Simulation summary

* α-Fe$_{2}$O$_{3}$ in R$\bar{3}$c, no. 167: vdW-DF-cx bulk modulus B 178 GPa; vs measured: bulk modulus 199 GPa (hematite, diamond-anvil powder XRD)
* KAg$_{2}$PS$_{4}$ in I$\bar{4}$2m, no. 121: r²SCAN+rVV10 calculated lowest direct bandgap 1.88 eV
* gamma'-MoC in P6$_{3}$/mmc, no. 194: LDA elastic stiffness coefficient c$_{33}$ 514 GPa, elastic stiffness coefficient c$_{44}$ 202 GPa, elastic stiffness coefficient c$_{66}$ 184 GPa
* K$_{4}$Nb$_{2}$S$_{11}$ in Pca2$_{1}$, no. 29: r²SCANh unit-cell parameter a 13.268 Å, lattice constant b 7.486 Å, c 18.085 Å; vs measured: a = 13.107, b = 7.471, c = 17.966 Å (293 K, diffraction, on the paper's own axes)
* Zn$_{2}$MoO$_{4}$(TeO$_{3}$) in P2$_{1}$, no. 4: LAK calculated lowest direct bandgap 3.93 eV
* Ti2AlN in P63/mmc: PBEsol isotropic shear modulus 125 GPa, polycrystalline Young's modulus E 300 GPa, Poisson's ratio (polycrystalline average) 0.199, elastic stiffness coefficient c$_{11}$ 330 GPa, elastic stiffness coefficient c$_{12}$ 73.5 GPa, elastic stiffness coefficient c$_{13}$ 96.5 GPa; vs measured: shear modulus 112 GPa (ultrasonic pulse echo), Young's modulus 235 GPa (ceramic, approximate; hot pressed at 1300 C, about 96% Ti2AlN with minor Ti3Al, TiN, Ti3AlN, ultrasonic), Poisson's ratio 0.18 (MAX phase, hexagonal)
* Zn2In2S5 in R3m: BEEF-vdW unit-cell parameter a 3.936 Å, c 46.680 Å; vs measured: a = 3.85, c = 46.27 Å (IIIa, 300 K)
* fluorite CaF$_{2}$: PBE0 ω$_{TO}$(Γ) 247 1/cm; vs measured: zone-centre TO phonon 260 cm⁻¹ (fluorite, single crystal, far-infrared reflectivity oscillator fit)
* NaV$_{2}$O$_{5}$ in Pmmn, no. 59: r²SCANh calculated band gap 1.45 eV; vs measured: optical gap 0.9 eV (single crystal, 300 K, ellipsometry)
* L12 PdAu$_{3}$: SCAN V/N 16.5 Å³ per atom
* MgCu2-type ZrFe$_{2}$: B3LYP V/N 15.8 Å³ per atom; vs measured: volume 14.83 Å³/atom (diffraction)
* chalcocyanite (CuSO$_{4}$): r²SCAN+D3, with HSE06's ε∞ ε(0) 7.1; vs measured: static permittivity 10.31 (291 K, at 63 MHz, powder value converted to compact solid, high-frequency powder measurement)
* TbPO4 in I41/amd: r²SCAN, Reuss's bound, as under hydrostatic pressure bulk modulus B 148 GPa
* Na$_{2}$In$_{2}$GeSe$_{6}$ in Cc, no. 9: PBEsol calculated band gap 1.34 eV; vs measured: optical gap 2.47 eV (at an unstated temperature)
* InI in Cmcm, no. 63: PBE+D3 V/N 35.9 Å³ per atom; vs measured: volume 37.35 Å³/atom (diffraction)
* CeSi in Pnma, no. 62: r²SCAN+D3 net magnetic moment μ 0.71 Bohr magnetons per atom; vs measured: saturation moment per atom 0.875 μB (orthorhombic FeB-type, single crystal)